{"compound": "Cd5SSeTe3", "space_group": "R3m", "system": "uniaxially strained by -1.6% along [0001]", "method": "LDA", "atomic volume [Å³/atom]": 30}
{"compound": "TiSi2C3", "space_group": "P3m1", "system": "uniaxially strained by -2% along [0001]", "method": "r²SCAN", "theoretical lowest direct bandgap [eV]": 1.594}
{"compound": "Sr4PtAu", "space_group": "P4/mmm", "method": "MACE-MPA-0 (machine-learned potential)", "E_f [eV atom⁻¹]": -0.6}
{"compound": "YScIn2N4", "space_group": "P4mm", "system": "-1% (001) biaxial strain", "method": "r²SCAN", "remark": "without LO-TO splitting", "ω_max(Γ) [cm-1]": 612}
{"compound": "Ag3TaS2Te2", "space_group": "C2", "system": "cell parameters taken from Ag3BiS2Te2", "method": "HSE06", "theoretical lowest direct bandgap [eV]": 1.577}
{"compound": "high-pressure clinoenstatite (magnesium metasilicate)", "space_group": "C2/c", "system": "-2.25% (001) biaxial strain", "measured": "unstrained MgSiO3 (Pbca): volume 10.41 Å³/atom (diffraction)", "method": "HSE06", "atomic volume [Å³/atom]": 10}
{"compound": "Nb3Ti2Mo", "space_group": "Amm2", "method": "PBEsol", "lowest q = 0 optical phonon frequency ν_opt (minus sign if imaginary) [cm-1]": 122.4}
{"compound": "BaLaZn2In2", "space_group": "P-3m1", "method": "PBEsol", "theoretical band gap [eV]": 0.0}